NbPt2S2Se4 (#156) by HSE06+D3(BJ) -> computed Eg 0.00 eV
K2HgSnSe4 (#121), +3% biaxial strain in the (001) plane by r²SCAN -> volume per atom 30.6 Å³ per atom; vs experiment: unstrained K2HgSnSe4 (I-42m): volume 28.27 Å³/atom (diffraction)